First-principles data

crystal & space group & case & theory & remark & result & lab value \\
\hline
TaWMoS6 & Cm & - & PBE+D3(BJ) & - & V/N 17.6 Å³/atom & - \\
In2AsSb & P3m1 & (11-20) surface, 9.0 Å film & DFT-HSE06 & - & electron affinity χ 3.85 eV & - \\
Pt$_{5}$S$_{3}$Se$_{7}$ & P3m1, no. 156 & - & r2SCAN+rVV10 & doubtful: it includes the strain energy of another functional's geometry & E$_{f}$ -0.45 eV per atom & - \\
RuIr$_{2}$Si$_{6}$ & P-3m1, no. 164 & $\mathrm{V_{Si}}$[0] center (next to 1 Ir, 3 Ru and 6 Si), 36-atom supercell, referenced to the pure elements & DFT-r2SCAN & - & E$_{form}$ 0.91 eV & - \\
TiCu6Al & Pmm2 & - & MACE-MPA-0 (machine-learned potential) & - & V/N 12.7 Å³/atom & - \\
RbGeCl$_{3}$ & P2$_{1}$/m, no. 11 & - & PET-MAD-S 1.6 (machine-learned potential) & - & V/N 31.3 Å³/atom & volume = 30.86 Å³/atom (diffraction) \\
In5P2As3 & R3m & - & DFT-r2SCAN & - & effective mass of electrons 0.03 m_e & - \\
L12 Ni$_{3}$Pd & - & (111) slab, t$_{film}$ = 4.2 Å & WC & - & workfunction 5.10 eV & - \\
BiSbS$_{3}$ & Cm, no. 8 & - & PBE+D4 & - & effective mass of electrons 0.27 m_e & - \\
Hf2CO & R-3m & - & DFT-PBE & - & C$_{13}$ 125.7 GPa; C$_{33}$ 323.6 GPa; C$_{44}$ 112.2 GPa; ν$_{H}$ 0.268; isotropic aggregate V$_{P}$ 5.248 km s⁻¹; polycrystalline shear wave velocity 2.957 km s⁻¹ & - \\
Ti3Cu2Al & Pmmn & (010) surface, 16.7 Å film & DFT-r2SCAN & - & workfunction 3.67 eV & - \\
HfZr$_{3}$O$_{8}$ & I-42m, no. 121 & - & LAK & - & calculated widest DOS gap near the Fermi level E$_{F}$ 4.838 eV; calculated energy gap between occupied and unoccupied states 4.838 eV & - \\
La2YScO6 & Pm & - & MACE-MPA-0 (machine-learned potential) & - & E$_{f}$ -3.59 eV per atom & - \\
Sn & Fm-3m, no. 225 & - & DFT-PBE & - & V/N 28.1 Å³/atom & Sn (I41/amd): volume = 27.05 Å³/atom (diffraction) \\
SnPbSSe & R3m, no. 160 & $\mathrm{V_{Sn}}$[0] center, 28-atom supercell, referenced to the pure elements & rSCAN & doubtful: it includes the strain energy of another functional's geometry & E$_{form}$ 0.90 eV & - \\
Si$_{5}$C$_{3}$ & P-43m, no. 215 & $\mathrm{V_{C}}$[0] center, supercell size: 32 atoms, chemical potential limit: C-rich & DFT-r2SCAN & - & E$_{form}$ -0.23 eV & - \\
Cu2ZnSnS4 & I-42m & Ga substituting for Zn, 1 in 4 & DFT-PBEsol & - & substitution energy 0.56 eV & - \\
Ge$_{5}$S$_{2}$Te$_{3}$ & Cm, no. 8 & (010) slab, t$_{film}$ = 6.0 Å & HSE06@PBE & - & ionization energy 4.92 eV & - \\
AlGaI$_{6}$O$_{18}$ & P3, no. 143 & - & SevenNet-l3i5 (machine-learned potential) & - & G$_{VRH}$ 16.08 GPa; Hill Young's modulus E$_{H}$ 40.31 GPa; Γ-point frequency of the computational cell's topmost phonon branch 799.0 1/cm; energy relative to the composition-weighted average of AlI$_{3}$O$_{9}$ and GaI$_{3}$O$_{9}$ in their P63 forms 0.074 meV atom⁻¹; ν$_{H}$ 0.253; isotropic aggregate V$_{P}$ 3.171 km s⁻¹ & - \\
CoTiF6 & Fm-3m & neutral Co vacancy, 32-atom cell & DFT-PBEsol & not the ground state & N(E) within ~0.4 eV of E$_{F}$ 0.337 states/eV per atom; spin polarization ratio near the Fermi energy -99.88 %; total magnetic moment per cell 11 μB; max. atomic spin moment m$_{s}$ 2.855 μB & - \\
HP3-SiS$_{2}$ & - & (110) slab, t$_{film}$ = 9.5 Å & DFT-PBE & - & calculated electronic band gap 2.44 eV & - \\
CoNi3B2 & Fmm2 & (110) surface, 7.2 Å film & DFT-PBEsol & - & workfunction 4.95 eV & - \\
Pb$_{2}$STe & C2/m, no. 12 & (010) slab, t$_{film}$ = 17.6 Å & DFT-PBE & - & calculated electronic band gap 0.81 eV & - \\
wakefieldite (YVO$_{4}$) & - & - & DFT-r2SCAN & doubtful: it includes the strain energy of another functional's geometry & E$_{f}$ -3.31 eV per atom & - \\
TaWN2 & P-6m2 & (11-20) surface, 8.7 Å film & r2SCAN+SOC & - & workfunction 4.62 eV & - \\
VNbO4 & I41md & - & DFT-r2SCAN & - & N(E) within ~0.4 eV of E$_{F}$ 0.178 states/eV per atom; spin polarization ratio near the Fermi energy 99.20 %; max. atomic spin moment m$_{s}$ 1.467 μB & - \\
TiGeSi$_{2}$O$_{8}$ & C2, no. 5 & - & DFT-PBEsol & - & θ$_{D}$ from the mean sound velocity 375.2 K & - \\
Na$_{2}$LiN$_{3}$O$_{6}$ & Cm, no. 8 & $\mathrm{V_{Na}}$[0] center, 24-atom supercell, referenced to the pure elements & RPBE & doubtful: it includes the strain energy of another functional's geometry & E$_{form}$ 3.77 eV & - \\
PdNiSi$_{2}$ & P2$_{1}$/m, no. 11 & $\mathrm{Pt_{Pd}}$ center, 1 of 8 replaced & DFT (LDA) & doubtful: it includes the strain energy of another functional's geometry & substitution energy -0.33 eV & - \\
MgZrRuGa & F-43m, no. 216 & $\mathrm{Sc_{Zr}}$ center, 1 of 8 replaced & DFT-PBEsol & - & N(E) within ~0.4 eV of E$_{F}$ 0.585 states/eV per atom & - \\
TaP & I4$_{1}$md, no. 109 & - & DFT-r2SCAN & - & calculated energy gap between occupied and unoccupied states 0.000 eV & - \\
HfTiO$_{4}$ & I4$_{1}$/a, no. 88 & - & DFT-PBE & - & Γ-point frequency of the computational cell's topmost phonon branch 755.4 1/cm & - \\